How well do first-principles methods describe MgHfF6 (Fm-3m)?

### Lattice constant a
| source | value | notes |
|---|---|---|
| r²SCAN | 7.952 Å | calculated |
| HSE | 7.942 Å | calculated |
| lab | 7.916 Å | single crystal, 301 K, single-crystal X-ray diffraction |